Simulation summary

When ordered AlP0.5As0.5 [P3m1, No. 156] is calculated with DFT-PBEsol, the lattice constant a is 3.937 Å, the lattice constant c is 6.468 Å, the density is 3.058 g/cm³, the mean distance to the nearest neighbour is 2.397 Å and the shortest distance between two atoms is 2.380 Å.

We ran DFT-PBEsol on hafnium replacing aluminum in Al2BiP [R-3m, No. 166] (doped with 5.56% hafnium and biaxially strained by -1.2% in the (0001) plane) and found that its lattice constant a is 3.646 Å, its lattice constant c is 21.08 Å, its mean distance from the doped site to its 3 nearest neighbours is 2.558 Å and its change in volume per atom is -0.207 %.

When TiB [Pnma] is calculated with DFT-r2SCAN, the lattice constant a is 6.102 Å, the lattice constant b is 3.048 Å and the lattice constant c is 4.555 Å. In experiments on TiB (Pnma), a = 6.14, c = 4.57 Å (polycrystal, Debye-Scherrer X-ray powder diffraction, on the paper's own axes).

When Ti3W3Al2C4 [P-3m1] is calculated with DFT-PBE, the lattice constant a is 3.027 Å and the lattice constant c is 18.74 Å.

When ordered W0.75Mo0.25S2 [Cm, No. 8] is calculated with PBE+D3(BJ), the lattice constant a is 10.93 Å, the lattice constant b is 6.313 Å, the lattice constant c is 6.292 Å, the density is 7.222 g/cm³, the mean distance to the nearest neighbour is 2.404 Å and the β of the conventional cell is 106.8 °.

When Ge substituting for Ga in Al3GaP4 [P-43m] (1 in 4) is calculated with DFT-PBE, the lattice constant a is 5.509 Å, the mean distance from the doped site to its 4 nearest neighbours is 2.420 Å and the change in volume per atom is 0.131 %.

When niobium replacing zirconium in zirconium disilicide (ZrSi2) [C2/c, No. 15] (1/10 substitution) is calculated with DFT-r2SCAN, the lattice constant a is 3.675 Å, the lattice constant b is 14.78 Å, the lattice constant c is 3.657 Å, the mean distance from the doped site to its 10 nearest neighbours is 2.769 Å and the change in volume per atom is -1.185 %.

We ran DFT-PBEsol on germanium replacing phosphorus (site 3 of 7) in ordered Ga0.5Al0.5P0.875As0.125 [P3m1, No. 156] (4.76% Ge doping) and found that its lattice constant a is 3.867 Å, its lattice constant c is 25.58 Å, its mean distance from the doped site to its 4 nearest neighbours is 2.417 Å and its change in volume per atom is 0.530 %.